Computed values

Compound & Space group & Theory & Remark & ΔE_f [eV/atom] & measured \\
\hline
Sr₂CuAgF₈ & Fmmm, No. 69 & SOGGA & doubtful: it includes the strain energy of another functional's geometry & -2.55 & - \\
FeCoPt₂Ni₄ & C222, No. 21 & hybrid DFT (HSE06) & - & -0.35 & - \\
Ca2ZnNSb & P4/mmm & DFT-PBEsol & - & -0.80 & - \\
hexagonal Ge2Bi2Te5 & P-3m1 & r2SCAN+rVV10 & - & -0.15 & formation enthalpy -210 kJ/mol (powder, 298 K, EMF of concentration cells) \\
BaBiAsO6 & P312 & DFT-PBEsol & - & -1.65 & - \\
Cs2Li3I5 & C2/m & PET-MAD-S 1.6 (machine-learned potential) & - & -1.67 & - \\
Hg2Zn2S3Se & R3m & DFT-PBEsol & - & -0.45 & - \\
Bi2VSbO8 & I-4 & r2SCAN+D3(BJ) & - & -1.77 & - \\
LaYCu₂Ge₂ & P3̄m1, No. 164 & DFT-PBEsol & - & -0.72 & - \\
ScCdAg2 & P4mm & r2SCAN+SOC & - & -0.18 & - \\
ordered In₀.₅Al₀.₂₅Ga₀.₂₅Te & I4̄2m, No. 121 & MACE-MPA-0 (machine-learned potential) & - & -0.37 & - \\
AuCu₄In & F4̄3m, No. 216 & PET-OMat-S (machine-learned potential) & - & -0.02 & - \\
Ta₄NbW & Amm2, No. 38 & hybrid DFT (HSE06) & - & -0.03 & - \\
Cu₂MnGeSe₃Te & Cm, No. 8 & optB86b-vdW & doubtful: it includes the strain energy of another functional's geometry & -0.18 & - \\
Mo₃S₃Se₂Te & Cm, No. 8 & optB88-vdW & doubtful: it includes the strain energy of another functional's geometry & -0.77 & - \\
V₂CrS₆ & P3̄1m, No. 162 & DFT (r2SCAN) & doubtful: it includes the strain energy of another functional's geometry & -0.95 & - \\
BaMgB₂O₅ & C2, No. 5 & PBEsol+D3(BJ) & doubtful: it includes the strain energy of another functional's geometry & -2.76 & - \\
Ta₄Rh₄Ga₂BiSb & I4̄, No. 82 & r2SCAN+rVV10 & - & -0.44 & - \\
ordered Sc₂Hf₀.₅Zr₀.₅In & I4/mmm, No. 139 & DFT (LDA) & - & -0.29 & - \\
Mg₅CdTe₆ & Pm, No. 6 & DFT (r2SCAN) & - & -0.98 & - \\
Pt8SnGe & C2/m & MACE-MPA-0 (machine-learned potential) & - & -0.20 & - \\
IrAl₂ & Immm, No. 71 & hybrid DFT (HSE06) & doubtful: it includes the strain energy of another functional's geometry & -0.93 & - \\
MgHfAu₂ & Fm3̄m, No. 225 & SCAN+rVV10 & - & -0.79 & - \\
ordered Hg₀.₇₅Zn₀.₂₅Se₀.₅Te₀.₅ & R3m, No. 160 & DFT (r2SCAN) & - & -0.30 & - \\
SnSiC & Cm & DFT-PBEsol & - & 0.51 & - \\
SrCr₂C₂ & I4/mmm, No. 139 & DFT (r2SCAN) & - & -0.03 & - \\
Pb3Si5 & Cm & hybrid DFT (HSE06) & - & 0.34 & - \\
ordered Sb₁.₅As₂.₅Ga & R3m, No. 160 & DFT (r2SCAN) & doubtful: it relaxed to a cell whose proportions differ from the given one's by over 8% & -0.02 & - \\
WMo₂SSe₅ & Cm, No. 8 & rVV10 & - & -0.62 & - \\
BaAgAl₆ & P4/mmm, No. 123 & AM05 & doubtful: it includes the strain energy of another functional's geometry & -0.15 & - \\
K₂Li₂SrP₂ & R3̄m, No. 166 & MACE-MPA-0 (machine-learned potential) & - & -0.60 & - \\
SrCo₂Sn₂ & I4/mmm, No. 139 & r2SCAN-L & doubtful: it includes the strain energy of another functional's geometry & -0.16 & - \\